Compound	Symmetry	Case	Theory	Result	lab value
full-Heusler MnRu₂Sb	-	-	r2SCAN	D(E) averaged from about 0.2 eV below to about 0.2 eV above E_F 0.597 states/eV per atom; average Fermi velocity 3.327 10⁵ m/s; spin polarisation near the Fermi level 88.72 %; largest atomic spin magnetic moment 3.834 μB; orbital magnetic moment μ_L of the most magnetic species 0.024 μB	ordered moment 4.4 μB (for Mn, neutron diffraction)
CrB-type ScSi	Cmcm	+3% biaxial strain in the (100) plane, other dimensions held	HSE12s	D(E) averaged from about 0.2 eV below to about 0.2 eV above E_F 0.429 states/eV per atom; average Fermi velocity 5.615 10⁵ m/s	-
Gd₂Rh₃Al	R3̄m, No. 166	-	HSE06	D(E) averaged from about 0.2 eV below to about 0.2 eV above E_F 0.307 states/eV per atom; spin polarisation near the Fermi level 18.44 %; largest atomic spin magnetic moment 7.120 μB	-
Ca2Rh3Pt	R-3m	at 2.5 GPa	TPSS	D(E) averaged from about 0.2 eV below to about 0.2 eV above E_F 0.761 states/eV per atom	-